- delafossite silver aluminium oxide (R-3m): DFT-HSE06 theoretical VBM–CBM gap 2.83 eV [expt.: band gap = 3.2 eV (3-layer polytype, powder, diffuse reflectance)]
- ZnO (zinc monoxide) (F-43m), +2.25% shear deformation between [001] and [110]: DFT-PBEsol strain energy E_s 1.184 meV per atom, shearing stress 1.434 GPa
- BaInGa3 (I-4m2), biaxially strained by +3% in the (001) plane: DFT-r2SCAN strain along the (001) plane normal -2.316 %
- SrCa2Al2As4 (C2/m): HISS theoretical VBM–CBM gap 1.17 eV
- LaScRu (P4/nmm): DFT-r2SCAN cell length a 4.677 angstrom, lattice parameter c 6.423 angstrom, theoretical density 6.735 g cm⁻³, average nearest-neighbor distance ⟨d_NN⟩ 2.549 angstrom
- AlGeO3 (P-31m), at 2.5 GPa: optPBE-vdW cell volume per atom 11.8 Å³/atom
- SrBePH (P3m1): MACE-MPA-0 (machine-learned potential) B_0 65 GPa
- Ba3Sc4O9 (R-3), +4.5% biaxial strain parallel to (11-20), zero out-of-plane strain: PET-MAD-S 1.6 (machine-learned potential) strain energy E_s 48.71 meV per atom, mean in-plane stress σ_∥ (positive = tensile) 10.89 GPa
- Bi4SeTe5 (R-3m): rVV10 (remark: without LO-TO splitting) highest Γ-point phonon frequency 139 cm⁻¹
- InGaAl2P4 (P-42m): GFN1-xTB (tight binding) cell volume per atom 22.7 Å³/atom
- SrSF6 (C2/m): DFT-PBEsol softest optical mode frequency at q = 0 (negative if unstable) -116.6 cm⁻¹, average ε_∞ 2.369, long-wavelength refractive index n_∞ averaged over polarisation directions 1.539
- PdAu4Sn (C2/m), +2.25% biaxial strain in the (010) plane, other dimensions held: DFT (LDA) density of states within about 0.2 eV of the Fermi energy 0.359 states/eV per atom
- MgBe3S2Te2 (Amm2): DFT-PBEsol v_t (polycrystal) 2.851 km/s, Debye temperature (elastic) 348.6 K
- Ta3NbV4Al4 (Pmm2): SevenNet-0 (machine-learned potential) (remark: doubtful: it relaxed to a cell whose proportions differ from the given one's by over 8%) Voigt–Reuss–Hill shear modulus 49.27 GPa, isotropic Young's modulus in the Voigt–Reuss–Hill (VRH) scheme 133.7 GPa, maximum zone-centre phonon frequency ω_max of the modelled cell 391.3 cm⁻¹, formation energy referenced to the Imma phases of TaVAl and NbVAl 0.388 meV per atom, Hill-averaged Poisson ratio 0.357, longitudinal acoustic velocity (polycrystalline average) 5.141 km/s
- SrPdAs (Cmcm): DFT-r2SCAN cell volume per atom 23.7 Å³/atom
- Sr2MnSeO6 (I4/m): DFT-r2SCAN (remark: not the ground state) cell volume per atom 11.8 Å³/atom